Formula  Space group  System  Theory  Calculated smallest direct gap [eV]  measured
Li2Zn3Te4  P-43m, cubic  -1.6% biaxial strain parallel to (111)  PBE0@PBE  2.994  -
15R-ZnS  -  -  revTPSS  2.184  ZnS (sphalerite, F-43m): band gap 3.54 eV (298 K)
ordered ZnSe0.5Te0.5  R3m, rhombohedral  -  HSE06@PBE  1.355  ZnSe0.5Te0.5 (alloy, F-43m): band gap 2.12 eV
La3LuO6  Pm, monoclinic  sheared by +5.4% between the [001] and [010] axes  HSE06@PBE  5.920  -
KO3Cl phase II  -  -  DFT-LDA  4.524  KO3Cl (P21/m): band gap 8.0 eV (reflection and photoemission yield spectra)
ZrSi2O6  C222, orthorhombic  sheared by +3% between the [001] and [100] axes  PBE0@PBE  7.717  -
BaPbZr2O6  Pmm2, orthorhombic  -  RPBE  3.672  -
AgLiSO4  P63, hexagonal  -  HSE06@PBE  4.594  -
zinc-blende CdS  -  +2% biaxial strain parallel to (001)  PBE0  2.361  unstrained CdS (sphalerite, F-43m): band gap 2.4 eV
Pb2HfTiO6  R3m  -  rSCAN  3.072  -
Al3As2Bi  P3m1, trigonal  lattice fixed to that of Al3As2Sb  PBEsol0  1.178  -
La2O2Te  I4/mmm, tetragonal  +1% biaxial strain parallel to (001)  DFT-LDA  2.097  -
B3 BeSe  -  -  DFT-LDA  4.405  smallest direct gap 5.5 eV (zincblende, direct gap at zone centre)
TiSi2O6  C222, orthorhombic  -2% biaxial strain parallel to (001)  r2SCAN0  7.064  -
SnZnSi2O6  C2/c  +2.25% biaxial strain in the (100) plane  DFT (PBEsol)  3.196  -
TiSiO4  Pmma, orthorhombic  +0.75% biaxial strain parallel to (001)  vdW-DF-cx  3.410  -